Ge substituting for Te in MgTe (F-43m) (1 in 16) was studied in RS-DDH (remark: doubtful: the run may have ended in a false, metastable or unconverged electronic or spin state), where its computed max. energy gap near EF equals 1.359 eV. In the lab, undoped MgTe (F-43m) shows a band gap of 3.5 eV (quoted in the Experimental column of Table 1).